Computed values

- SrHfP₂O₈ in P-3: vdW-DF3-opt1 (remark: doubtful: this method may have relaxed the cell to another structure than the given one) volume 13.3 Å³ per atom
- La₂Bi in I4/mmm: rMS-RPBEl volume 34.0 Å³ per atom
- BaAuIn₂Ge in I4mm: r2SCAN+D3(BJ) volume 25.5 Å³ per atom
- Tl₂S (thallous sulfide) in P-3m1: r2SCAN volume 31.8 Å³ per atom; vs experiment: volume 28.71 Å³/atom (diffraction)
- BaSn₂ in P6₃/mmc: LDA volume 34.0 Å³ per atom; vs experiment: BaSn2 (P-3m1): volume 34.65 Å³/atom (293 K, diffraction)
- LaPtGe₃ in I4mm: MACE-MPA-0 (machine-learned potential) volume 20.7 Å³ per atom
- Cs3Na3As2 in R-3m: N12-SX volume 39.9 Å³ per atom
- InGaAl₂Sb₄ in Amm2: r2SCAN volume 30.7 Å³ per atom
- RbCdInBr₆ in P312: PET-OMAD-S (machine-learned potential) volume 36.3 Å³ per atom
- Te₂O₃F₂ in P-1, +1% biaxial strain in the (001) plane: r2SCAN+D4 volume 14.7 Å³ per atom
- LaYSbC₂ in I4mm: PBEsol volume 20.5 Å³ per atom
- GeSi₁₀C in P3m1, -0.75% biaxial strain in the (11-20) plane: MACE-MPA-0 (machine-learned potential) volume 18.9 Å³ per atom
- Ti₄C₃ in I4/mmm: r2SCAN volume 11.5 Å³ per atom
- LaNi₂Ga in P6₃/mmc: LDA volume 17.2 Å³ per atom
- CsAlMo₂O₈ (cesium aluminum molybdate) in P-3m1: PBEsol volume 18.0 Å³ per atom; vs experiment: volume 17.87 Å³/atom (diffraction)
- CdHg₃SSe₃ in Pm: r2SCAN-L volume 29.2 Å³ per atom